DFT results

Ti2InN [P63/mmc] by DFT (r2SCAN) -> volume per atom 14.3 Å^3/atom
Se5 V1 [No. 63] by r2SCAN+rVV10 -> volume per atom 23.9 Å^3/atom
gamma-FeSi2 by DFT (r2SCAN) -> volume per atom 12.9 Å^3/atom [measured: FeSi2 (P4/mmm): volume = 12.47 Å³/atom (diffraction)]
Mn3Nb6O11 [P-3m1] by r2SCAN+U -> volume per atom 12.3 Å^3/atom